First-principles data

rev-vdW-DF2 gives carbon (C) in Fmmm (+1% uniaxial strain along [100]) a lattice constant a of 2.491 Å, a b lattice parameter of 4.262 Å, a lattice parameter c of 6.675 Å, a density ρ of 2.251 g/cc, an average distance from each atom to its closest neighbor of 1.423 Å and a smallest first-neighbour distance of carbon of 1.423 Å. In experiments on C (Fmmm), a = 2.456, b = 4.254, c = 6.696 Å (diffraction, on the paper's own axes). In experiments on unstrained C (lonsdaleite (hexagonal diamond), P63/mmc), the density is 3.51 g/cm³ (calculated density).
MS2 predicts that CaMgO<sub>6</sub>Ti<sub>2</sub> in I-42m has a reciprocal of the direction-averaged inverse hole effective mass of 0.916 m_e.
PBE predicts that O<sub>4</sub>TaTi in I-4m2 has a volume per atom of 12.7 Å³ per atom.
GFN1-xTB (tight binding) gives CuPt-ordered AlAs<sub>2</sub>Ga (+2.4% uniaxial strain along [0001]) a volume per atom of 23.1 Å³ per atom.
GFN1-xTB (tight binding) predicts that C<sub>4</sub>HfSi<sub>3</sub> in P3m1 has a volume per atom of 12.6 Å³ per atom.
PBE gives alpha-PbO2-type SnO2 in Pbcn a density ρ of 6.742 g/cc, an average distance from each atom to its closest neighbor of 2.066 Å, a lattice constant a of 4.794 Å, a b lattice parameter of 5.830 Å, a lattice parameter c of 5.312 Å and an average Sn-site bond length (7 nearest neighbors) of 2.267 Å. When SnO2 (Pbcn) is measured, a = 4.714, b = 5.727, c = 5.214 Å (powder, X-ray diffraction, on the paper's own axes). When SnO2 (cassiterite, P42/mnm) is measured, the density is 6.9 g/cm³ (specific gravity).
r²SCAN+rVV10 gives C<sub>3</sub>TiZr<sub>2</sub> in P-3m1 a density of states within about 0.2 eV of the Fermi energy of 0.133 states/eV per atom.
PBEsol predicts that PdRh in P4/mmm (-1.2% uniaxial strain along [110]) has a mean transverse strain ε<sub>trans</sub> of 0.448 %.
PBEsol gives spinel copper cobalt sulfide (at 10 GPa) (remark: without LO-TO splitting) a maximum zone-center phonon frequency (no LO-TO splitting) of 459 cm-1.
PBEsol gives O<sub>4</sub>SiSn in P6<sub>3</sub> a density ρ of 3.034 g/cc, an average distance from each atom to its closest neighbor of 1.674 Å, a lattice constant a of 5.324 Å, a lattice parameter c of 9.402 Å and an average Sn-site bond length (4 nearest neighbors) of 1.930 Å.
PBEsol gives rocksalt sodium hydride a static dielectric constant κ of 9.4.
mBJ predicts that Cl<sub>6</sub>Cs<sub>2</sub>InLi in R-3m has an electron band mass of 1.17 m_e.